Calculated properties

compound; space group; measured; functional; V/N [A^3/atom]
Pb2Bi2Se5; Pnma, #62; -; r2SCAN+rVV10; 30
Gd6Ni12Ga4H; Im-3m, #229; -; DFT-r2SCAN; 15
double perovskite Ba2HoTaO6; -; -; DFT-r2SCAN; 15
YbRhSn; P-62m; volume 20.01 Å³/atom (diffraction); r2SCAN+rVV10; 20